Calculated properties

| Compound | Symmetry | Functional | Remark | ΔHf [eV atom⁻¹] | lab value |
|---|---|---|---|---|---|
| MnLaAs | P4/nmm | HSE06+D3(BJ) | doubtful: it includes the strain energy of another functional's geometry | -0.89 | - |
| HfCuNi3Zn | R3m | PET-OMat-S (machine-learned potential) | - | -0.36 | - |
| PtSiS3 | C2/m | r2SCAN+rVV10 | - | -0.69 | - |
| In4HgAs4Se | R3m | PET-OMat-S (machine-learned potential) | - | -0.23 | - |
| SnZnSe | P3m1 | MS-PBEl | - | -0.12 | - |
| ZnCuBa4 | P4/mmm | DFT (PBEsol) | - | -0.03 | - |
| AlGa3SeTe5 | Cm | DFT (r2SCAN) | - | -0.48 | - |
| TaCuAuAgTe4 | P222 | DFT (PBEsol) | - | -0.19 | - |
| PbSnIn8 | C2/m | DFT (PBEsol) | - | 0.00 | - |
| Ag2Cu2MgSr | P-3m1 | DFT (r2SCAN) | - | -0.08 | - |
| Li2LaAlTe4 | P2/m | DFT (PBEsol) | - | -0.91 | - |
| Ga2InAs2Sb | P3m1 | PET-OMat-S (machine-learned potential) | - | -0.17 | - |
| CrB-type strontium monosilicide | - | MS-B86bl | - | -0.43 | formation enthalpy -103.4 kJ/mol (powder, 298 K, Knudsen effusion mass spectrometry and weight loss) |
| Hf3C2N | P-3m1 | RPA@r2SCAN | doubtful: it includes the strain energy of another functional's geometry | -1.37 | - |
| CuTiF6 | Fm-3m | SevenNet-0 (machine-learned potential) | - | -2.64 | - |
| NbCu2As2 | P-3m1 | DFT (LDA) | - | -0.09 | - |